We ran MACE-MPA-0 (machine-learned potential) on LaLuTa2O8 (space group #3) and found that its cell volume per atom is 13.3 Å³/atom.

We ran DFT (r2SCAN) on silver niobate (space group #12) and found that its calculated bandgap is 1.81 eV. In experiments on AgNbO3 (phase not stated), the band gap is 2.86 eV.

We ran DFT (r2SCAN) on BaSrZr2O6 (space group #123) and found that its calculated bandgap is 3.79 eV.

When an ultrathin sheet of NbWS2Se2 (+1.5% biaxial strain in its plane) is calculated with DFT-PBEsol, the density of states N(E) averaged over approximately E_F ± 0.2 eV is 0.488 states/eV per atom, the E(ε) − E(0) is 6.037 meV/atom and the mean in-plane 2D stress (positive = tensile) is 2.105 N/m.

When sphalerite (zinc sulfide) is calculated with DFT-PBEsol, the bulk modulus is 79 GPa. Experiment gives it a bulk modulus of 76 GPa (cubic ZnS type, mean cation polyhedral modulus, equals crystal's by symmetry).

When hcp cesium is calculated with DFT (r2SCAN), the calculated bandgap is 0.00 eV. Measurements on Cs (phase not stated) find a band gap of 0 eV (metallic, no gap).

When Fe3Pt2Mn3 (space group #115) is calculated with DFT-PBE (remark: not the ground state; doubtful), the density of states N(E) averaged over approximately E_F ± 0.2 eV is 1.126 states/eV per atom.

When Pb3ZrSn2O9 (space group #25) (+1% biaxial strain in the (001) plane) is calculated with DFT (r2SCAN), the distance from oxygen to the furthest atom in its first coordination sphere is 2.164 Å and the strain component in the direction normal to (001) is -0.808 %.

We ran PET-OMat-S (machine-learned potential) on Ta3IrO8 (space group #10) and found that its cell volume per atom is 11.9 Å³/atom.

We ran DFT (LDA) on HfZrIrP (space group #6) and found that its cell volume per atom is 17.1 Å³/atom.

We ran MACE-MPA-0 (machine-learned potential) on CaY2FeO6 (space group #148) and found that its cell volume per atom is 13.1 Å³/atom.

When WGeSi2O8 (space group #12) is calculated with PET-MAD-S 1.6 (machine-learned potential) (remark: without LO-TO splitting), the highest-frequency Γ mode without LO–TO splitting is 867 cm^-1.

We ran MACE-MPA-0 (machine-learned potential) on SnSiO4 (space group I41md) and found that its minimum optical phonon frequency ω_min at the Γ point (imaginary modes negative) is -69.41 cm^-1.

When Ba2ZrTiO6 (space group P4/mmm) is calculated with DFT-PBE, the directional harmonic mean hole mass ⟨1/m_h*⟩⁻¹ is 1.155 m₀.

We ran DFT-PBE on HfZrCN (space group #160) (-1% biaxial strain in the (0001) plane) and found that its strain component in the direction normal to (0001) is 0.590 %.

We ran rSCAN on K2TaSbO6 (space group P4/mmm) (+3% uniaxial strain along [110], other dimensions held) and found that its electron effective mass is 0.24 m₀.

When Sr2ZrSnO6 (space group #123) is calculated with DFT (LDA), the cell volume per atom is 13.4 Å³/atom.

When Sn2GeSi (space group P-4m2) (at 1.5 GPa) is calculated with GFN1-xTB (tight binding), the cell volume per atom is 27.3 Å³/atom.

We ran r2SCAN+rVV10 on Ba3ZrOsO7 (space group I4mm) (on the lattice of Sr3ZrOsO7) (remark: doubtful: the run may have ended in a false, metastable or unconverged electronic or spin state) and found that its density of states N(E) averaged over approximately E_F ± 0.4 eV is 0.256 states/eV per atom, its spin polarisation near the Fermi level is -1.34 % and its largest local spin magnetic moment μ_spin is 0.190 μB.

When lanthanum scandate (space group #164) is calculated with MACE-MPA-0+D3(BJ) (machine-learned potential), the cell volume per atom is 13.6 Å³/atom. Measurements on LaScO3 (Pnma) find a volume of 13.31 Å³/atom (diffraction).

When MgZn2O3 (space group #36) (+4.5% shear strain between [010] and [100]) is calculated with LDA+U, the directional harmonic mean hole mass ⟨1/m_h*⟩⁻¹ is 0.899 m₀.

When La2TiRuO6 (space group #123) (at 6 GPa) is calculated with DFT (r2SCAN), the a is 3.939 Å, the c lattice constant is 7.714 Å, the crystallographic density D_x is 7.252 g/cm3, the average nearest-neighbor distance is 2.083 Å, the shortest Ti nearest-neighbour distance is 1.874 Å and the distance from titanium to the furthest atom in its first coordination sphere is 1.970 Å.

We ran SCC-DFTB (tight binding) on 2H-silver (-1% biaxial strain in the (0001) plane) and found that its minimum optical phonon frequency ω_min at the Γ point (imaginary modes negative) is 38.78 cm^-1.

We ran rev-vdW-DF2 on an ultrathin sheet of TaMoSeTe3 (+0.5% uniaxial strain in its plane, at right angles to a shortest lattice vector) and found that its density of states N(E) averaged over approximately E_F ± 0.2 eV is 0.761 states/eV per atom, its E(ε) − E(0) is 0.208 meV/atom and its uniaxial stress (tension positive) is 0.376 N/m.

We ran PBE+D3(BJ) on Mg3H4O5 (space group #164) (+1.6% uniaxial strain along [1-100]) and found that its electron effective mass is 0.42 m₀.

When ZrWC2 (space group #123) is calculated with DFT (LDA), the formation energy per atom is -0.42 eV atom⁻¹.

We ran rev-vdW-DF2 on WMoSe4 (space group #187) and found that its cell volume per atom is 20.6 Å³/atom.

We ran MACE-MPA-0 (machine-learned potential) on FeB-type HfSi (space group Pnma) and found that its cell volume per atom is 17.0 Å³/atom. In the lab, it shows a volume of 16.97 Å³/atom (diffraction).

We ran DFT (r2SCAN) on Au2ZnSnS4 (space group I-4) and found that its cell volume per atom is 22.5 Å³/atom.

When W6Mo (space group #69) (-0.75% uniaxial strain along [010]) is calculated with r2SCAN+rVV10, the density of states N(E) averaged over approximately E_F ± 0.2 eV is 0.410 states/eV per atom, the E(ε) − E(0) is 1.252 meV/atom and the applied uniaxial stress (σ > 0 for tension) is -3.355 GPa.

When an ultrathin sheet of MoSeTe (-1.2% uniaxial strain in its plane, at right angles to a shortest lattice vector) is calculated with DFT-PBE, the ionization energy is 5.00 eV.

When D022 titanium trialuminide (+1.5% biaxial strain in the (001) plane) is calculated with DFT (LDA), the density of states N(E) averaged over approximately E_F ± 0.2 eV is 0.491 states/eV per atom and the avg. Fermi velocity v_F is 4.193 10⁵ m/s.